Relaxed structures from a DFT study of interstitial Pt in InN (P63mc)

They can include metastable forms and reference structures, such as a clean host or a free molecule. Learned potentials proposed many of the starting structures, and made any amorphous part.

A periodic cell (In36N36Pt, charge +4), relaxed in r2SCAN with forces of up to 0.25 eV/Å left:
73
Lattice="10.6423 0 0 5.3212 9.2165 0 0 0 11.4437" pbc="T T T"
In 3.566 2.058 0.036
In 7.094 2.052 0.036
In 5.328 5.114 0.037
Pt 5.323 9.214 0.833
N 10.652 1.847 2.031
N 6.929 8.298 2.035
N 14.359 8.287 2.025
N 3.569 2.058 2.179
N 7.088 2.057 2.179
N 5.328 5.105 2.18
N 8.857 5.112 2.154
N 12.437 5.105 2.15
N 10.644 8.213 2.151
In 10.644 4.111 2.841
In 8.883 7.161 2.838
In 12.401 7.157 2.838
In 5.328 1.052 2.896
In 3.577 4.084 2.897
In 7.077 4.083 2.898
In 1.868 1.077 2.969
In 8.786 1.071 2.969
In 5.323 7.07 2.969
N 5.329 1.058 5.047
N 3.58 4.086 5.049
N 7.08 4.086 5.05
N 10.649 4.061 4.975
N 8.841 7.192 4.973
N 12.452 7.189 4.973
N 1.783 1.03 5.091
N 8.874 1.027 5.092
N 5.327 7.17 5.092
In 8.86 5.116 5.642
In 12.441 5.113 5.642
In 10.647 8.219 5.642
In 10.65 2.045 5.769
In 3.562 2.057 5.781
In 7.096 2.057 5.781
In 5.331 5.115 5.779
In 7.096 8.201 5.769
In 14.2 8.197 5.77
N 8.848 5.104 7.799
N 12.433 5.101 7.798
N 10.639 8.21 7.798
N 3.533 2.035 7.962
N 7.112 2.033 7.964
N 10.644 2.053 7.955
N 5.321 5.136 7.962
N 7.104 8.185 7.954
N 14.179 8.181 7.959
In 12.359 7.13 8.45
In 10.639 4.153 8.452
In 8.92 7.131 8.452
In 1.763 1.014 8.595
In 5.322 1.006 8.578
In 8.884 1.012 8.594
In 3.537 4.1 8.576
In 7.104 4.097 8.578
In 5.324 7.18 8.59
N 10.643 4.29 10.622
N 9.037 7.066 10.623
N 12.258 7.071 10.619
N 5.328 1.025 10.753
N 3.557 4.097 10.751
N 7.095 4.091 10.754
N 1.668 0.958 10.893
N 8.994 0.951 10.892
N 5.326 7.31 10.892
In 10.652 2.37 11.239
In 7.382 8.038 11.242
In 13.92 8.03 11.23
In 8.845 5.104 11.438
In 12.446 5.106 11.434
In 10.648 8.218 11.433

A periodic cell (In36N36Pt, charge +2), relaxed in r2SCAN with forces of up to 0.26 eV/Å left:
73
Lattice="10.6423 0 0 5.3212 9.2165 0 0 0 11.4437" pbc="T T T"
N 10.517 2.316 1.864
Pt 10.639 0.459 1.988
N 3.587 2.06 2.133
N 7.048 2.061 2.13
N 5.32 5.029 2.147
N 8.842 5.147 2.149
N 12.431 5.13 2.148
N 6.981 8.162 2.132
N 14.33 8.158 2.131
N 10.647 8.203 2.167
In 8.88 7.151 2.85
In 5.318 1.038 2.85
In 3.539 4.085 2.861
In 7.103 4.086 2.859
In 10.627 4.212 2.881
In 12.406 7.146 2.851
In 5.336 6.956 2.987
In 2.188 0.932 3.153
In 8.445 0.946 3.161
N 5.325 1.04 5.015
N 3.552 4.102 5.019
N 7.098 4.101 5.018
N 10.644 4.107 5.024
N 8.869 7.191 4.999
N 12.427 7.189 4.997
N 5.33 7.141 5.097
N 1.828 1.02 5.204
N 8.822 1.02 5.207
In 10.647 2.068 5.725
In 8.858 5.14 5.71
In 12.433 5.136 5.709
In 10.649 8.211 5.716
In 3.614 2.1 5.813
In 7.036 2.102 5.816
In 5.326 5.087 5.771
In 7.106 8.146 5.791
In 14.195 8.144 5.786
N 3.569 2.067 7.939
N 7.062 2.068 7.941
N 10.637 2.069 7.888
N 5.318 5.1 7.914
N 8.842 5.146 7.86
N 12.432 5.144 7.86
N 7.094 8.172 7.924
N 10.641 8.204 7.878
N 14.187 8.168 7.92
In 1.783 1.022 8.509
In 8.847 1.018 8.502
In 10.636 4.151 8.488
In 5.316 1.018 8.626
In 3.534 4.114 8.607
In 7.099 4.114 8.608
In 5.32 7.143 8.579
In 8.881 7.173 8.59
In 12.399 7.173 8.588
N 10.646 4.208 10.644
N 1.788 1.036 10.671
N 8.857 1.027 10.661
N 5.332 7.144 10.735
N 5.324 1.037 10.785
N 3.544 4.105 10.768
N 7.111 4.101 10.768
N 8.879 7.191 10.76
N 12.419 7.192 10.761
In 10.638 2.137 11.103
In 14.214 8.201 11.344
In 7.123 2.047 11.397
In 3.528 2.051 11.4
In 5.329 5.112 11.43
In 8.873 5.14 11.42
In 12.422 5.14 11.414
In 7.087 8.208 11.352
In 10.648 8.21 11.432

A periodic cell (In36N36Pt, charge +2, atomic moments summing to 1.6 μB), relaxed in r2SCAN with forces of up to 0.25 eV/Å left:
73
Lattice="10.6423 0 0 5.3212 9.2165 0 0 0 11.4437" pbc="T T T"
Pt 0.262 0.355 1.895
N 10.274 2.214 1.952
N 3.641 2.089 2.139
N 7.053 2.091 2.13
N 8.837 5.139 2.146
N 7.055 8.102 2.107
N 5.303 5.091 2.151
N 12.398 5.095 2.157
N 10.628 8.204 2.163
N 14.166 8.187 2.163
In 5.372 1.03 2.856
In 3.54 4.112 2.869
In 7.079 4.113 2.856
In 10.595 4.151 2.864
In 8.892 7.132 2.858
In 12.35 7.124 2.867
In 8.603 1.024 3.031
In 5.264 7.028 2.971
In 2.294 0.986 3.232
N 5.329 1.039 5.02
N 3.552 4.109 5.027
N 7.091 4.11 5.016
N 10.644 4.096 5.011
N 8.865 7.189 5.01
N 12.406 7.173 5.011
N 8.844 1.031 5.122
N 5.314 7.163 5.086
N 1.847 1.03 5.248
In 10.64 2.066 5.733
In 8.862 5.13 5.708
In 12.422 5.127 5.718
In 10.643 8.213 5.724
In 3.645 2.118 5.842
In 7.069 2.093 5.776
In 5.326 5.108 5.764
In 7.096 8.141 5.796
In 14.169 8.173 5.752
N 7.069 2.068 7.912
N 10.632 2.059 7.891
N 5.314 5.113 7.909
N 8.853 5.13 7.861
N 12.422 5.13 7.873
N 7.091 8.175 7.934
N 10.642 8.203 7.882
N 14.175 8.177 7.894
N 3.577 2.073 7.961
In 1.784 1.031 8.508
In 8.842 1.017 8.516
In 10.635 4.129 8.52
In 5.33 1.017 8.623
In 3.538 4.122 8.617
In 7.093 4.111 8.592
In 5.3 7.158 8.576
In 8.886 7.162 8.57
In 12.401 7.167 8.584
N 8.838 1.025 10.671
N 1.794 1.051 10.674
N 10.642 4.17 10.684
N 5.316 7.167 10.738
N 8.896 7.173 10.735
N 5.326 1.032 10.78
N 3.547 4.111 10.778
N 7.099 4.112 10.755
N 12.415 7.176 10.755
In 10.618 2.11 11.174
In 7.116 8.198 11.294
In 3.542 2.056 11.406
In 7.108 2.063 11.407
In 5.325 5.131 11.429
In 8.866 5.135 11.421
In 12.417 5.131 11.424
In 10.65 8.206 11.43
In 14.188 8.21 11.381

A periodic cell (In36N36Pt), relaxed in r2SCAN with forces of up to 0.31 eV/Å left:
73
Lattice="10.6423 0 0 5.3212 9.2165 0 0 0 11.4437" pbc="T T T"
Pt 0.548 0.21 1.901
N 7.041 7.725 1.926
N 10.433 2.169 2.033
N 7.105 2.059 2.136
N 3.728 2.156 2.119
N 5.328 5.072 2.129
N 8.889 5.12 2.146
N 12.398 5.085 2.144
N 14.051 8.101 2.149
N 10.594 8.204 2.143
In 5.399 1.019 2.835
In 7.116 4.103 2.813
In 10.626 4.1 2.847
In 3.57 4.17 2.836
In 12.31 7.115 2.84
In 8.842 7.161 2.829
In 8.784 0.976 2.876
In 5.206 7.048 2.9
In 2.19 1.386 3.24
N 5.347 1.037 5.005
N 8.87 1.02 5.03
N 3.561 4.121 5.008
N 7.106 4.102 4.986
N 10.653 4.101 5.014
N 5.313 7.168 5.047
N 8.867 7.191 5.002
N 12.391 7.16 5.005
N 1.863 1.101 5.273
In 7.116 2.071 5.712
In 10.615 2.072 5.726
In 5.35 5.119 5.713
In 8.871 5.135 5.673
In 12.425 5.125 5.713
In 7.093 8.188 5.702
In 10.642 8.211 5.703
In 14.162 8.184 5.692
In 3.691 2.136 5.836
N 8.869 5.118 7.831
N 14.167 8.188 7.843
N 3.606 2.083 7.949
N 7.1 2.061 7.87
N 10.629 2.058 7.878
N 5.332 5.106 7.864
N 12.43 5.121 7.872
N 7.095 8.184 7.86
N 10.653 8.211 7.861
In 1.794 1.039 8.473
In 8.861 1.01 8.542
In 10.64 4.115 8.539
In 5.299 7.165 8.505
In 8.886 7.161 8.512
In 5.357 1.022 8.606
In 3.558 4.129 8.611
In 7.109 4.104 8.57
In 12.41 7.169 8.569
N 1.82 1.042 10.616
N 5.297 7.155 10.647
N 8.865 1.014 10.692
N 7.115 4.107 10.733
N 10.656 4.128 10.691
N 8.926 7.152 10.661
N 12.423 7.172 10.728
N 5.346 1.032 10.761
N 3.563 4.11 10.763
In 7.122 8.158 11.241
In 10.656 2.067 11.304
In 3.548 2.046 11.398
In 7.129 2.059 11.422
In 5.346 5.147 11.418
In 8.889 5.133 11.426
In 12.423 5.126 11.418
In 10.653 8.197 11.416
In 14.207 8.192 11.422

A periodic cell (In36N36Pt, charge +1, atomic moments summing to 0.8 μB), relaxed in r2SCAN with forces of up to 0.17 eV/Å left:
73
Lattice="10.6423 0 0 5.3212 9.2165 0 0 0 11.4437" pbc="T T T"
N 7.092 7.699 1.842
Pt 0.654 0.075 1.933
N 7.113 2.047 2.142
N 10.634 2.067 2.096
N 3.685 2.17 2.121
N 5.361 5.112 2.115
N 8.888 5.073 2.13
N 12.405 5.098 2.148
N 14.044 8.131 2.148
N 10.564 8.206 2.136
In 5.36 1.027 2.837
In 7.109 4.084 2.832
In 10.63 4.115 2.844
In 3.596 4.199 2.822
In 8.874 7.1 2.845
In 12.296 7.135 2.844
In 8.806 0.985 2.878
In 5.132 7.034 2.951
In 2.055 1.608 3.263
N 5.342 1.036 5
N 8.875 1.026 5.02
N 3.561 4.118 4.994
N 7.104 4.097 4.996
N 10.652 4.096 5.004
N 8.854 7.186 4.997
N 12.39 7.161 5.003
N 5.307 7.17 5.069
N 1.833 1.129 5.273
In 7.112 2.059 5.715
In 5.348 5.111 5.724
In 8.869 5.126 5.683
In 12.426 5.123 5.712
In 7.09 8.214 5.691
In 10.638 8.213 5.697
In 14.148 8.198 5.706
In 3.69 2.129 5.834
In 10.587 2.085 5.774
N 8.871 5.107 7.836
N 3.604 2.087 7.947
N 7.099 2.053 7.874
N 10.62 2.062 7.913
N 5.328 5.105 7.868
N 12.424 5.12 7.872
N 7.094 8.191 7.857
N 10.651 8.213 7.851
N 14.158 8.201 7.852
In 1.796 1.049 8.465
In 5.29 7.168 8.481
In 8.891 7.157 8.482
In 5.352 1.021 8.603
In 8.855 1.014 8.571
In 3.553 4.131 8.612
In 7.105 4.098 8.563
In 10.641 4.118 8.563
In 12.403 7.17 8.563
N 1.826 1.039 10.62
N 8.943 7.132 10.635
N 5.288 7.161 10.631
N 8.876 1.022 10.732
N 7.112 4.104 10.729
N 10.661 4.112 10.722
N 12.418 7.175 10.726
N 5.343 1.031 10.764
N 3.561 4.115 10.768
In 7.135 8.144 11.121
In 10.679 2.051 11.306
In 3.552 2.051 11.396
In 7.118 2.061 11.421
In 8.884 5.124 11.407
In 12.424 5.136 11.418
In 5.348 5.152 11.392
In 10.648 8.195 11.406
In 14.197 8.187 11.412

A periodic cell (In36N36Pt, charge +3, atomic moments summing to 0.9 μB), relaxed in r2SCAN with forces of up to 0.14 eV/Å left:
73
Lattice="10.6423 0 0 5.3212 9.2165 0 0 0 11.4437" pbc="T T T"
In 3.529 1.985 0.041
In 7.121 1.984 0.037
In 5.326 4.968 0.003
Pt 10.647 0.063 0.902
N 10.65 2.136 2.148
N 12.451 5.183 2.15
N 6.93 8.309 2.067
N 14.369 8.307 2.061
N 3.561 2.062 2.185
N 7.093 2.063 2.182
N 5.327 5.094 2.159
N 8.843 5.186 2.154
N 10.647 8.245 2.151
In 8.856 7.234 2.821
In 12.432 7.23 2.822
In 5.327 1.073 2.905
In 3.555 4.098 2.872
In 7.097 4.098 2.873
In 10.645 4.231 2.884
In 1.82 1.133 2.962
In 8.832 1.134 2.959
In 5.328 7.067 2.959
N 3.556 4.076 5.026
N 7.106 4.076 5.027
N 10.651 4.127 5.026
N 8.841 7.218 4.969
N 12.458 7.216 4.968
N 1.763 1.045 5.086
N 8.893 1.046 5.085
N 5.329 1.065 5.06
N 5.33 7.148 5.095
In 10.65 8.22 5.65
In 5.331 5.071 5.728
In 8.849 5.153 5.659
In 12.454 5.151 5.659
In 3.548 2.052 5.78
In 7.11 2.052 5.782
In 10.65 2.091 5.772
In 7.092 8.217 5.756
In 14.209 8.216 5.754
N 8.838 5.111 7.818
N 12.445 5.109 7.817
N 10.642 8.193 7.81
N 5.321 5.027 7.887
N 7.089 8.171 7.937
N 14.197 8.17 7.934
N 3.512 1.992 7.959
N 7.131 1.993 7.962
N 10.642 2.064 7.955
In 10.64 4.162 8.462
In 5.322 7.076 8.482
In 8.908 7.141 8.477
In 12.377 7.142 8.475
In 1.731 0.99 8.625
In 5.321 0.996 8.578
In 8.91 0.989 8.625
In 3.528 4.057 8.577
In 7.113 4.058 8.578
N 10.643 4.318 10.627
N 12.315 7.114 10.648
N 5.33 6.991 10.67
N 8.983 7.108 10.651
N 5.323 1.016 10.75
N 3.514 4.017 10.751
N 7.137 4.017 10.751
N 1.623 0.939 10.925
N 9.024 0.938 10.916
In 7.21 7.94 11.217
In 14.091 7.937 11.215
In 10.644 2.418 11.325
In 8.838 5.124 11.439
In 12.454 5.125 11.433
In 10.649 8.207 11.433

A periodic cell (In36N36Pt, charge +2), relaxed in r2SCAN with forces of up to 0.20 eV/Å left:
73
Lattice="10.6423 0 0 5.3212 9.2165 0 0 0 11.4437" pbc="T T T"
In 3.481 2.076 0.05
In 10.594 2.074 0.038
In 5.303 5.135 0.038
In 7.1 2.084 0.063
In 8.843 5.099 0.063
In 7.04 8.238 0.053
N 12.426 4.938 2.078
N 14.332 8.256 2.077
N 3.491 2.033 2.207
N 7.074 2.056 2.243
N 10.588 2.067 2.207
N 5.304 5.124 2.214
N 8.846 5.121 2.242
N 7.072 8.237 2.213
N 10.741 8.121 2.292
In 12.717 6.978 2.408
In 5.266 1.07 2.764
In 8.793 7.178 2.775
In 8.845 1.017 2.901
In 1.708 1.054 2.913
In 3.559 4.063 2.922
In 7.073 4.101 2.928
In 10.627 4.101 2.904
In 5.344 7.165 2.921
In 11.128 7.92 4.519
N 12.886 6.882 4.674
N 5.271 0.825 5.072
N 8.829 0.996 5.068
N 1.721 1.061 5.07
N 3.62 4.004 5.077
N 7.133 4.075 5.093
N 10.643 4.145 5.069
N 5.436 7.152 5.079
N 9.011 7.329 5.082
In 10.586 2.08 5.743
In 12.482 5.048 5.74
In 14.277 8.164 5.732
In 3.509 1.998 5.795
In 7.058 2.004 5.78
In 5.349 5.106 5.755
In 8.888 5.182 5.779
In 7.115 8.26 5.789
Pt 10.043 8.548 6.665
N 7.026 2.068 7.934
N 10.581 2.076 7.9
N 5.297 5.13 7.911
N 12.374 5.148 7.904
N 8.814 5.166 7.934
N 14.127 8.202 7.895
N 3.47 2.095 7.96
N 7.011 8.23 7.95
N 10.57 8.228 8.476
In 8.816 1.049 8.578
In 1.695 1.063 8.635
In 3.519 4.14 8.588
In 7.059 4.112 8.621
In 10.586 4.117 8.58
In 5.26 7.168 8.583
In 12.433 7.146 8.667
In 5.248 1.224 8.776
In 8.653 7.126 8.771
N 8.834 1.071 10.737
N 3.571 4.085 10.744
N 10.587 4.099 10.741
N 5.343 7.157 10.739
N 1.724 1.053 10.797
N 7.073 4.11 10.793
N 5.298 1.06 10.922
N 12.457 7.143 10.884
N 8.828 7.171 10.917
In 12.402 5.023 11.366
In 10.65 8.189 11.411
In 14.265 8.254 11.366

A periodic cell (In36N36Pt, charge +1, atomic moments summing to 0.9 μB), relaxed in r2SCAN with forces of up to 0.18 eV/Å left:
73
Lattice="10.6423 0 0 5.3212 9.2165 0 0 0 11.4437" pbc="T T T"
In 3.615 2.088 0.049
In 5.31 5.127 0.005
In 10.659 8.186 0.013
In 7.094 8.118 0.062
N 6.955 2.106 2.09
N 8.738 5.208 2.086
N 12.459 5.17 2.092
N 14.161 8.112 2.095
N 3.527 2.081 2.197
N 5.282 5.135 2.173
N 7.052 8.185 2.206
N 10.626 8.193 2.189
N 10.521 2.109 2.295
In 8.643 0.93 2.583
In 10.595 4.326 2.574
In 1.753 1.032 2.708
In 5.264 1.029 2.884
In 3.519 4.116 2.878
In 7.05 4.115 2.853
In 5.286 7.171 2.883
In 8.831 7.203 2.897
In 12.397 7.166 2.899
In 10.212 2.305 4.654
N 8.601 0.965 4.767
N 10.546 4.38 4.754
N 1.724 1.027 4.904
N 5.245 1.031 5.047
N 3.513 4.102 5.042
N 7.06 4.109 5.025
N 5.302 7.205 5.046
N 8.825 7.228 5.053
N 12.417 7.162 5.059
In 7.018 2.06 5.707
In 12.351 5.085 5.705
In 5.28 5.151 5.706
In 8.809 5.185 5.711
In 10.636 8.193 5.711
In 14.18 8.254 5.702
In 3.544 2.084 5.787
In 7.066 8.209 5.779
Pt 11.534 1.665 6.655
N 7.15 2.033 7.872
N 5.308 5.112 7.863
N 8.891 5.083 7.877
N 12.409 5.087 7.88
N 10.671 8.172 7.869
N 14.219 8.205 7.874
N 3.624 2 7.979
N 7.153 8.131 7.965
N 10.755 1.986 8.426
In 7.082 4.094 8.531
In 12.439 7.15 8.516
In 5.399 0.979 8.586
In 8.861 0.991 8.648
In 3.554 4.072 8.572
In 10.643 4.117 8.647
In 5.337 7.148 8.572
In 8.934 7.123 8.579
In 2.004 0.857 8.909
N 5.314 1.002 10.743
N 3.558 4.095 10.732
N 7.062 4.115 10.69
N 5.331 7.16 10.735
N 8.88 7.199 10.739
N 12.404 7.182 10.68
N 8.84 1.021 10.834
N 10.629 4.132 10.845
N 1.81 1.005 11.023
In 7.044 2.09 11.385
In 10.622 2.062 11.433
In 8.802 5.158 11.379
In 12.458 5.16 11.383
In 14.184 8.144 11.387

A periodic cell (In36N36Pt), relaxed in r2SCAN with forces of up to 0.13 eV/Å left:
73
Lattice="10.6423 0 0 5.3212 9.2165 0 0 0 11.4437" pbc="T T T"
In 10.724 1.984 0.001
In 7.146 2.052 0.01
In 12.443 5.109 0.008
In 5.389 5.178 0.057
In 14.296 8.184 0.063
Pt 6.34 7.768 1.085
N 3.493 1.97 2.161
N 7.081 2.015 2.168
N 10.627 2.005 2.176
N 5.24 5.031 2.246
N 8.841 5.096 2.172
N 12.378 5.074 2.167
N 10.566 8.147 2.155
N 14.088 8.128 2.252
In 5.305 0.989 2.822
In 10.609 4.054 2.821
In 1.73 1.004 2.939
In 8.846 0.974 2.854
In 3.471 4.011 2.859
In 7.061 4.064 2.856
In 8.845 7.109 2.931
In 12.32 7.108 2.861
N 6.975 8.104 2.969
In 5.049 6.984 3.192
N 5.346 1.014 4.985
N 8.856 0.999 5.022
N 3.533 4.092 5.024
N 7.086 4.062 5.024
N 10.654 4.08 4.987
N 12.422 7.119 5.024
N 1.782 1.062 5.163
N 8.922 7.12 5.154
N 5.248 7.105 5.326
In 7.1 8.172 5.622
In 7.103 2.028 5.737
In 3.608 2.057 5.689
In 10.596 2.06 5.694
In 8.876 5.039 5.693
In 12.406 5.09 5.747
In 10.697 8.202 5.689
In 5.317 5.014 5.795
In 14.111 8.208 5.79
N 3.664 2.104 7.839
N 10.584 2.076 7.846
N 8.891 5.011 7.845
N 10.772 8.226 7.839
N 7.124 2.038 7.908
N 5.355 5.076 7.939
N 12.431 5.101 7.926
N 14.187 8.206 7.934
N 7.188 8.217 7.99
In 1.804 1.193 8.3
In 9.058 7.065 8.299
In 5.323 7.148 8.433
In 5.357 1.018 8.599
In 8.883 1.018 8.633
In 3.576 4.102 8.647
In 7.12 4.072 8.631
In 10.658 4.074 8.643
In 12.459 7.151 8.644
In 7.446 8.36 10.414
N 1.868 1.256 10.481
N 9.141 7.084 10.48
N 5.394 7.181 10.626
N 5.363 1.02 10.77
N 8.912 1.01 10.792
N 3.617 4.139 10.804
N 7.128 4.102 10.79
N 10.661 4.072 10.801
N 12.514 7.166 10.802
In 3.599 2.079 11.438
In 8.886 5.17 11.44
In 10.718 8.179 11.433

A periodic cell (In36N36Pt), relaxed in r2SCAN with forces of up to 0.12 eV/Å left:
73
Lattice="10.6423 0 0 5.3212 9.2165 0 0 0 11.4437" pbc="T T T"
In 7.066 2.087 0.013
In 5.314 5.153 0.003
In 10.618 8.206 0.02
In 3.65 2.14 0.119
In 7.073 8.141 0.061
N 10.616 2.06 2.14
N 8.837 5.138 2.135
N 12.415 5.13 2.147
N 14.157 8.176 2.14
N 3.584 2.096 2.238
N 7.056 2.077 2.161
N 5.306 5.14 2.166
N 7.072 8.18 2.202
N 10.619 8.213 2.18
In 1.78 1.045 2.764
In 8.827 1.017 2.776
In 10.621 4.127 2.785
In 5.328 1.03 2.917
In 3.537 4.141 2.903
In 7.074 4.117 2.865
In 5.282 7.182 2.872
In 8.856 7.168 2.87
In 12.388 7.172 2.862
N 8.82 1.02 4.915
N 1.797 1.089 4.907
N 10.633 4.195 4.931
N 7.088 4.122 5.029
N 5.303 7.197 5.029
N 8.857 7.193 5.026
N 12.404 7.19 5.022
N 5.325 1.047 5.069
N 3.548 4.133 5.063
In 10.597 2.127 5.473
In 3.53 2.071 5.709
In 7.125 2.073 5.722
In 8.863 5.142 5.721
In 12.402 5.147 5.71
In 5.326 5.16 5.73
In 10.632 8.21 5.717
In 14.173 8.234 5.725
In 7.086 8.258 5.652
Pt 0.379 0.545 7.631
N 10.02 2.308 7.569
N 3.675 2.129 7.875
N 6.999 2.101 7.874
N 8.833 5.144 7.883
N 12.368 5.066 7.879
N 5.302 5.182 7.893
N 7.129 8.144 7.878
N 13.997 8.133 7.894
N 10.581 8.196 7.887
In 5.373 1.011 8.573
In 7.064 4.128 8.561
In 10.591 4.059 8.553
In 3.55 4.152 8.575
In 8.867 7.124 8.596
In 12.295 7.094 8.585
In 5.229 7.209 8.595
In 8.635 0.99 8.654
In 2.365 0.949 8.97
N 5.311 1.027 10.747
N 3.545 4.125 10.744
N 7.071 4.117 10.734
N 10.629 4.082 10.729
N 12.364 7.159 10.749
N 8.824 1.026 10.796
N 5.295 7.195 10.754
N 8.851 7.177 10.759
N 1.864 1.034 11.001
In 10.627 2.038 11.414
In 8.853 5.117 11.421
In 12.398 5.115 11.432
In 14.141 8.175 11.432

A periodic cell (In36N36Pt, charge +1, atomic moments summing to 0.9 μB), relaxed in r2SCAN with forces of up to 0.13 eV/Å left:
73
Lattice="10.6423 0 0 5.3212 9.2165 0 0 0 11.4437" pbc="T T T"
In 7.144 2.049 0.008
In 10.707 2 0.001
In 12.425 5.1 0.012
In 8.88 5.163 0
In 5.358 5.114 0.066
In 14.225 8.19 0.071
Pt 6.31 7.74 1.022
N 3.512 1.978 2.159
N 7.093 2.017 2.165
N 10.637 1.991 2.176
N 5.245 5.035 2.246
N 8.834 5.106 2.175
N 12.376 5.073 2.169
N 10.578 8.155 2.158
N 14.099 8.126 2.251
In 5.319 0.996 2.828
In 10.606 4.05 2.821
N 6.965 8.099 2.827
In 1.758 1.029 2.941
In 8.849 0.975 2.866
In 3.471 4.017 2.871
In 7.063 4.06 2.866
In 8.88 7.109 2.942
In 12.328 7.105 2.872
In 5.039 6.973 3.203
N 5.348 1.014 4.987
N 8.857 0.991 5.029
N 3.534 4.092 5.031
N 7.083 4.062 5.03
N 10.652 4.078 4.984
N 12.426 7.12 5.031
N 1.782 1.039 5.138
N 8.905 7.129 5.135
N 5.266 7.112 5.315
In 7.105 2.027 5.741
In 3.609 2.053 5.685
In 10.598 2.056 5.687
In 8.874 5.037 5.69
In 12.402 5.087 5.746
In 7.102 8.173 5.682
In 10.697 8.204 5.685
In 5.319 5.017 5.803
In 14.121 8.203 5.803
N 3.66 2.105 7.834
N 10.583 2.077 7.839
N 8.886 5.015 7.841
N 10.769 8.224 7.834
N 7.122 2.036 7.911
N 12.425 5.099 7.922
N 5.354 5.089 7.953
N 7.194 8.225 8.013
N 14.2 8.198 7.952
In 1.8 1.215 8.309
In 9.068 7.057 8.31
In 5.335 7.152 8.458
In 5.354 1.018 8.594
In 8.883 1.019 8.626
In 3.569 4.106 8.633
In 7.119 4.069 8.627
In 10.653 4.075 8.636
In 12.456 7.145 8.632
In 7.515 8.414 10.404
N 1.859 1.274 10.493
N 9.142 7.081 10.494
N 5.421 7.186 10.682
N 5.359 1.018 10.768
N 8.912 0.999 10.789
N 3.594 4.138 10.79
N 7.119 4.104 10.79
N 10.646 4.073 10.795
N 12.5 7.151 10.791
In 3.603 2.088 11.439
In 10.721 8.181 11.438

A periodic cell (In36N36Pt, charge +2), relaxed in r2SCAN with forces of up to 0.47 eV/Å left:
73
Lattice="10.6423 0 0 5.3212 9.2165 0 0 0 11.4437" pbc="T T T"
In 3.53 1.977 0.017
In 7.087 2.026 0.018
In 10.643 1.976 0.027
In 5.348 5.108 0.04
In 8.826 5.108 0.047
In 7.087 8.143 0.012
N 10.49 8.28 2.065
N 14.306 8.274 2.067
N 3.501 1.997 2.175
N 7.082 2.026 2.193
N 10.662 2.002 2.188
N 5.316 5.091 2.216
N 8.85 5.094 2.226
N 7.079 8.135 2.181
N 12.401 5.229 2.271
In 12.396 7.518 2.413
In 3.564 4.015 2.738
In 10.605 4.022 2.75
In 1.76 0.952 2.889
In 5.289 1.046 2.898
In 8.872 1.044 2.898
In 7.082 4.067 2.914
In 5.303 7.145 2.878
In 8.855 7.148 2.882
In 12.428 5.649 4.486
N 12.403 7.682 4.676
N 1.771 0.957 5.047
N 3.354 4.13 5.043
N 5.274 7.138 5.046
N 8.901 7.138 5.049
N 5.274 1.114 5.055
N 8.902 1.113 5.056
N 7.092 4.129 5.079
N 10.841 4.126 5.069
In 7.089 2.068 5.736
In 7.087 8.127 5.723
In 10.613 8.269 5.718
In 14.2 8.267 5.713
In 3.482 2.027 5.772
In 10.696 2.021 5.77
In 5.257 5.104 5.759
In 8.926 5.103 5.761
Pt 12.412 4.395 6.658
N 3.544 1.962 7.939
N 7.083 2.017 7.891
N 10.619 1.958 7.933
N 5.298 5.053 7.914
N 8.868 5.054 7.915
N 7.081 8.127 7.881
N 10.636 8.142 7.884
N 14.163 8.134 7.877
N 12.386 5.048 8.458
In 1.759 0.943 8.608
In 5.334 0.975 8.57
In 8.829 0.968 8.57
In 7.083 4.054 8.599
In 5.309 7.113 8.565
In 8.852 7.114 8.567
In 12.397 7.194 8.643
In 3.669 3.944 8.747
In 10.484 3.934 8.755
N 5.315 1.043 10.725
N 8.858 1.042 10.726
N 5.335 7.118 10.725
N 8.839 7.117 10.728
N 1.764 0.969 10.77
N 7.088 4.07 10.77
N 3.557 4.062 10.893
N 10.611 4.058 10.899
N 12.407 7.215 10.856
In 12.404 5.132 11.387
In 10.549 8.225 11.354
In 14.267 8.223 11.356

A periodic cell (In36N36Pt, charge +2), relaxed in r2SCAN with forces of up to 0.19 eV/Å left:
73
Lattice="10.6423 0 0 5.3212 9.2165 0 0 0 11.4437" pbc="T T T"
In 7.177 2.082 0.04
In 12.332 5.054 0.088
In 5.452 5.22 0.058
In 14.351 8.234 0.056
In 7.338 8.32 0.085
N 10.643 2.009 2.146
N 3.596 2.111 2.097
N 8.847 5.122 2.146
N 10.733 8.183 2.097
N 7.151 2.068 2.201
N 12.393 5.094 2.233
N 5.34 5.157 2.195
N 7.192 8.236 2.233
N 14.242 8.17 2.195
In 5.357 1.032 2.777
In 1.815 1.089 2.827
In 10.578 4.047 2.828
In 8.956 7.154 2.827
In 8.889 0.994 2.909
In 3.582 4.126 2.873
In 7.091 4.111 2.909
In 5.4 7.2 2.881
In 12.47 7.163 2.877
N 5.337 1.021 4.942
N 1.771 1.053 4.986
N 10.516 4.011 4.971
N 8.903 7.133 4.984
N 8.848 0.938 5.093
N 3.532 4.098 5.053
N 7.019 4.104 5.093
N 12.42 7.134 5.057
N 5.355 7.178 5.063
In 3.572 2.014 5.623
In 12.296 5.036 5.552
In 7.159 8.218 5.611
In 10.633 8.213 5.623
In 7.09 2.034 5.708
In 10.621 1.998 5.723
In 8.824 5.109 5.722
In 5.264 5.159 5.782
In 14.204 8.109 5.781
N 12.123 4.936 7.689
N 3.569 1.937 7.796
N 10.571 8.242 7.795
N 7.271 8.279 7.771
N 10.579 1.915 7.895
N 7.095 2.033 7.882
N 8.731 5.109 7.894
N 5.139 5.224 8.063
N 14.201 7.966 8.058
In 3.266 3.899 8.326
In 12.126 7.003 8.316
In 8.805 0.915 8.615
In 1.778 1.038 8.57
In 5.343 1.02 8.577
In 10.439 3.966 8.568
In 6.978 4.074 8.617
In 8.897 7.142 8.57
In 5.67 7.36 8.628
Pt 3.587 6.151 9.45
N 3.56 4.312 10.643
N 12.621 7.045 10.646
N 1.881 1.126 10.728
N 5.406 1.057 10.739
N 10.616 4.067 10.731
N 9.021 7.19 10.727
N 8.901 1.016 10.759
N 7.116 4.108 10.761
N 5.606 7.321 10.841
In 10.678 2.027 11.434
In 3.651 2.146 11.384
In 8.88 5.143 11.435
In 10.794 8.208 11.382
